Simulation summary

Compound; Symmetry; Case; Theory; Remark; Volume per atom [Å³ per atom]; experiment
CFN; Imm2; at 2 GPa; r2SCAN+D3(BJ); -; 13.5; -
Ba2Cr4As4N; Pmmm; ISPIN = 1; PBEsol; -; 18.3; -
NbIr2Al5; I4/mmm; -; MACE-MPA-0 (machine-learned potential); -; 15.0; -
Mn2CrSiS6; R3; -; r2SCAN; -; 17.6; -
InSb; Cmcm; -1% (100) biaxial strain; LDA; -; 26.6; unstrained InSb (F-43m): volume = 33.98 Å³/atom (diffraction)
Ba4MnCuSi6; Fmm2; -; SevenNet-0 (machine-learned potential); not the ground state; 25.8; -
NiCuSn; Imma; at 4.5 GPa; HSE06; -; 14.1; -
BaCoCu2; R-3m; -; r2SCAN+rVV10; -; 21.4; -
TaW2Al6; C222; -; OFR2; -; 15.5; -
HfIr5Cd4; P4/mmm; -; PET-OMat-S (machine-learned potential); -; 17.2; -
Mn3IrRhTe8; Cm; at 4 GPa; CHGNet 0.3.0 (machine-learned potential); -; 21.1; -
TaMoIrRh; Pmmm; -; HSE06; -; 15.0; -
Zr4N5; I4/m; +0.8% (001) biaxial strain; PBEsol; -; 12.9; -
Ni3S; C2/m; at 5 GPa; r2SCAN; -; 11.3; -
Ta5Ru; Cmmm; -; HSE06; -; 17.0; -
HfTe; P6_3/mmc; -; r2SCAN; -; 23.3; -
Ga4In3P5As2; R3m; -1.5% biaxial strain in the (0001) plane; PET-MAD-S 1.6 (machine-learned potential); -; 22.8; -
Pb5SnS3Te3; P3m1; -; r2SCAN; -; 30.2; -
TlGaCl6; C2; -; HSE06+D3; -; 26.5; -
monoclinic Ag2CO3; -; +1.5% uniaxial deformation along [100]; BEEF-vdW; -; 14.2; unstrained Ag2CO3 (P21/m): volume = 12.57 Å³/atom (diffraction)
LaAgTiO4; P4/nmm; at 3 GPa; HSE06; -; 13.1; LaAgTiO4 (P4/nmm) at ambient pressure: volume = 13.31 Å³/atom (diffraction)
PbSnSe3; Amm2; -; r2SCAN; -; 33.2; -
ZrTiPt2Si2; P-4m2; -; N12; -; 17.4; -
TiNi2Al; Fm-3m; -; PBEsol; -; 12.4; -
Au8Zn2Mg; C2/m; -; PBEsol; -; 16.4; -
Cs2ThCl6; Fm-3m; -; PBEsol; -; 33.8; Cs2ThCl6 (P-3m1): volume = 33.68 Å³/atom (diffraction)
Au4CuGa; Cmmm; -; HSE06; doubtful: it relaxed to a cell whose proportions differ from the given one's by over 8%; 16.2; -
La2Al2Ge; Cmcm; -; r2SCAN; -; 25.8; -
KZn2I5; C2; -; AM05; -; 43.8; -
HfTiZr2Ta4Ge4; P4mm; +2% uniaxial deformation along [100]; PET-MAD-S 1.6 (machine-learned potential); -; 18.2; -
Ir2InB; Cmcm; -; PET-OMat-S (machine-learned potential); -; 14.1; -
RbSr2BiO5; Immm; -; r2SCAN; -; 17.3; -